Computed values

Within r2SCAN, Ta2S5 (Cmmm, orthorhombic) is found to have a volume of 24.6 Å³ per atom.

Within PBEsol, Mn2BiSbO6 (R3, rhombohedral) (opposite spins on successive (0001) layers) is found to have a volume of 11.9 Å³ per atom.

Within PBEsol, Mg6O5S (P2/m) (-0.75% uniaxial strain along [010]) is found to have a volume of 10.6 Å³ per atom.

Within r2SCAN, KRbH4N2 (Pm, monoclinic) (ε_[100] = +1.5%, uniaxial) is found to have a volume of 14.2 Å³ per atom.

Within GFN1-xTB (tight binding), GeSi3 (P3m1, trigonal) (at 1.5 GPa) is found to have a volume of 22.1 Å³ per atom.

beta-BeO (biaxially strained by -2% in the (001) plane) was studied in PBEsol, where its volume equals 7.0 Å³ per atom. Experimentally, unstrained BeO (P42/mnm) has a volume of 6.97 Å³/atom (diffraction).

Sb4OSe4Te (Cm, monoclinic) (biaxially strained by -1.5% in the (100) plane) was studied in PBE+D3(BJ), where its volume equals 25.9 Å³ per atom.

Within PBE, Sn4Ni4CuAg7 (Pm, monoclinic) (biaxially strained by -2% in the (010) plane) is found to have a volume of 16.6 Å³ per atom.

Within PBEsol+U, MnLi2O2 (P-3m1, trigonal) is found to have a volume of 9.3 Å³ per atom. In experiments on it, the volume is 9.38 Å³/atom (diffraction).

Al2Nb3Ti3C4 (P3m1, trigonal) was studied in MACE-MPA-0 (machine-learned potential), where its volume equals 13.2 Å³ per atom.

rock-salt ZrN (Fm-3m, cubic) (biaxially strained by +1.5% in the (001) plane) was studied in r2SCAN, where its volume equals 12.4 Å³ per atom. Experiment gives unstrained ZrN (Fm-3m) a volume of 11.99 Å³/atom (diffraction).

Co4V2TiZrSi4 (Pm, monoclinic) was studied in PBE, where its volume equals 13.0 Å³ per atom.

Within PBEsol, InNiPdMn (F-43m, cubic) is found to have a volume of 14.6 Å³ per atom.

lonsdaleite (C) (biaxially strained by -2% in the (0001) plane) was studied in MACE-MPA-0 (machine-learned potential), where its volume equals 5.6 Å³ per atom. As measured, unstrained C (P63/mmc) has a volume of 5.56 Å³/atom (diffraction).

Within MACE-MPA-0 (machine-learned potential), HfSi4C3Ge2 (P3m1) is found to have a volume of 14.1 Å³ per atom.

monoclinic HfO2 (P21/c) was studied in PET-OMat-S (machine-learned potential), where its volume equals 11.7 Å³ per atom. When it is measured, the volume is 11.53 Å³/atom (diffraction).

Within PET-MAD-S 1.6 (machine-learned potential), ZrPbO3 (Amm2, orthorhombic) is found to have a volume of 14.6 Å³ per atom. In the lab, ZrPbO3 (Amm2) shows a volume of 14.36 Å³/atom (diffraction).

Within PBEsol, perovskite MgGeO3 (Pnma, orthorhombic) (biaxially strained by +1% in the (001) plane) is found to have a volume of 9.4 Å³ per atom. When unstrained MgGeO3 (C2/c) is measured, the volume is 10.88 Å³/atom (293 K, diffraction).

Within rigid-ion Morse (force field), ZnMgO2 (Pmn21, orthorhombic) (biaxially strained by -1% in the (001) plane) is found to have a volume of 12.4 Å³ per atom.

CsCl-type CoSi (Pm-3m) was studied in PET-OMat-S (machine-learned potential), where its volume equals 10.8 Å³ per atom.

Within PBE, Zr2CO (R-3m, rhombohedral) is found to have a volume of 12.8 Å³ per atom.

Within LDA, Ge3Si5 (P3m1, trigonal) (biaxially strained by -2% in the (0001) plane) is found to have a volume of 19.6 Å³ per atom.

Zr5MgBa4O15 (Cmmm, orthorhombic) was studied in rigid-ion Morse (force field), where its volume equals 14.6 Å³ per atom.

BiCd3PAs2 (P-6m2, hexagonal) was studied in PBEsol, where its volume equals 29.7 Å³ per atom.